DFT results

Calculations on ScPdBe [Pnma] with DFT-r2SCAN yield a cell volume per atom of 15 Å3/atom.
With DFT-r2SCAN, we obtain for YBi2O4Cl [P4/mmm] a cell volume per atom of 17 Å3/atom. In the lab, it shows a volume of 16.46 Å³/atom (diffraction).
Calculations on Rb3GdF6 [P21/c] with DFT-r2SCAN yield a cell volume per atom of 21 Å3/atom.
With DFT-r2SCAN, we obtain for BaIrSi3 [I4mm] a cell volume per atom of 19 Å3/atom.
Calculations on LiSrSF [P4/nmm] with HSEsol yield a cell volume per atom of 17 Å3/atom.
Calculations on YFe2SiC [Cmcm] with DFT-r2SCAN yield a cell volume per atom of 14 Å3/atom.
Calculations on SiPO3N [R3] with DFT-r2SCAN yield a cell volume per atom of 18 Å3/atom.
Calculations on NaCl-type strontium telluride with DFT-r2SCAN yield a cell volume per atom of 38 Å3/atom.
Calculations on IrZnAl [Fdd2] with DFT-r2SCAN yield a cell volume per atom of 14 Å3/atom.
With DFT-PBE, we obtain for Ti2SiO6 [P4_2/mnm] a cell volume per atom of 10 Å3/atom.
With DFT-PBE, we obtain for Li2VCoAs2 [P-4m2] a cell volume per atom of 15 Å3/atom.
With r2SCANh, we obtain for Ra2AcTaO6 [R-3] a cell volume per atom of 17 Å3/atom.
With DFT-r2SCAN, we obtain for Na2AgI4 [P1] a cell volume per atom of 35 Å3/atom.
Calculations on ordered Mg0.2Cd0.8Te0.2Se0.8 [I-4m2] with DFT-r2SCAN yield a cell volume per atom of 29 Å3/atom.
With DFT-r2SCAN, we obtain for K4ZnFe2GeS8 [P2] a cell volume per atom of 26 Å3/atom.
Calculations on ScMgB [P-3m1] with DFT-r2SCAN yield a cell volume per atom of 17 Å3/atom.
Calculations on Cs3NiSiO5 [P2_1/m] with r2SCAN+U yield a cell volume per atom of 22 Å3/atom.
Calculations on Mn3Cu4P3 [Cmcm] with r2SCAN+rVV10 yield a cell volume per atom of 13 Å3/atom.
Calculations on K2Ce(PO4)2 [I41/amd] with DFT-r2SCAN yield a cell volume per atom of 16 Å3/atom. Experimentally, it has a volume of 15.86 Å³/atom (diffraction).
With DFT-PBE, we obtain for RaB6 [Pm-3m] (no spin) a cell volume per atom of 12 Å3/atom.
With revPBE+D3, we obtain for C5H4OS2 [P2_1] a cell volume per atom of 12 Å3/atom.
With DFT-r2SCAN, we obtain for TiW3Ni2B4 [Pmm2] a cell volume per atom of 10 Å3/atom.
Calculations on PtGeS [P2_13] with DFT-r2SCAN yield a cell volume per atom of 17 Å3/atom.
With r2SCAN+rVV10, we obtain for CaFeB [P4/nmm] a cell volume per atom of 18 Å3/atom.
With DFT-r2SCAN, we obtain for ZnHfF6 [R-3] a cell volume per atom of 14 Å3/atom.
Calculations on V4S9Br4 [P4/nmm] with r2SCAN+rVV10 yield a cell volume per atom of 25 Å3/atom.
Calculations on GaMoO3 [C2/m] with r2SCAN+U+rVV10 yield a cell volume per atom of 12 Å3/atom.
Calculations on LiGdCu2F8 [I422] with DFT-r2SCAN yield a cell volume per atom of 12 Å3/atom.
Calculations on ThB12 (thorium dodecaboride) [Fm-3m] with DFT-r2SCAN yield a cell volume per atom of 8 Å3/atom.
Calculations on Ba3Ag2AuBi3 [Cmcm] with DFT-r2SCAN yield a cell volume per atom of 33 Å3/atom.
With DFT-PBE, we obtain for Ru2TaSi [Fm-3m] a cell volume per atom of 14 Å3/atom.
With r2SCANh, we obtain for half-Heusler lithium zinc arsenide [F-43m] a cell volume per atom of 17 Å3/atom.